r²SCAN predicts that Mo substituting for Ta in TaRu3B (Pm-3m) (1 in 8) has an a of 4.039 Å, an average distance from the dopant site to its 12 nearest neighbors of 2.826 Å and a change in average atomic volume of -0.212 %. r²SCAN gives substitutional palladium on the lithium site in Li2O (No. 225) (substituted fraction x = 1/32) an a of 4.629 Å, an average distance from the dopant site to its 4 nearest neighbors of 2.229 Å and a change in average atomic volume of 3.715 %. r2SCAN+rVV10 gives ordered Sn0.4Ge0.6Se0.2Te0.8 (No. 8) an a of 7.332 Å, a lattice constant b of 4.233 Å and a c of 18.32 Å. r²SCAN gives substitutional iodine on the tellurium site (site 3 of 5) in ordered Mg0.2Hg0.6Zn0.2Te (No. 8) (substituted fraction x = 1/15) an a of 8.012 Å, a lattice constant b of 4.625 Å, a c of 18.95 Å, an average distance from the dopant site to its 4 nearest neighbors of 3.151 Å and a change in average atomic volume of 3.000 %. HSE06 gives CuPN2 (I-42d) an a of 4.486 Å and a c of 7.637 Å. In the lab, CuPN2 (I-42d) shows a = 4.503, c = 7.616 Å (powder X-ray diffraction). r²SCAN predicts that ReSeTe (No. 216) has an a of 10.29 Å, a D_calc of 9.580 g/cm3, a mean NN distance of 2.574 Å and a minimum interatomic distance of 2.445 Å. PBEsol predicts that L10 FePt (P4/mmm) has an a of 2.684 Å, a c of 3.717 Å, a D_calc of 15.56 g/cm3, a mean NN distance of 2.656 Å and an average distance from Pt to its 12 nearest neighbors of 2.665 Å. Measurements on it find a = 2.722, c = 3.7 Å. Measurements on FePt (tetraferroplatinum, tetragonal, P4/mmm) find a density of 15.16 g/cm³. r²SCAN predicts that In6AlAs5Sb2 (No. 1) has an a of 4.364 Å, a lattice constant b of 7.570 Å and a c of 13.06 Å. r²SCAN predicts that HfMoNb (No. 129) has an a of 3.280 Å, a c of 10.25 Å, a D_calc of 11.06 g/cm3, a mean NN distance of 2.790 Å and an average distance from Mo to its 13 nearest neighbors of 2.987 Å. r²SCAN gives Sr3TiFe2O9 (No. 164) an a of 5.454 Å and a c of 6.676 Å. r²SCAN predicts that substitutional arsenic on the tin site in cubic perovskite BaSnO3 (substituted fraction x = 1/7) has an a of 4.121 Å, an average distance from the dopant site to its 6 nearest neighbors of 1.950 Å and a change in average atomic volume of -0.748 %. r²SCAN gives V substituting for Cr in ScAgH4Cr2O10 (P-1) (1 in 6) an a of 5.579 Å, a lattice constant b of 5.972 Å, a c of 7.319 Å, an average distance from the dopant site to its 4 nearest neighbors of 1.715 Å and a change in average atomic volume of -1.001 %.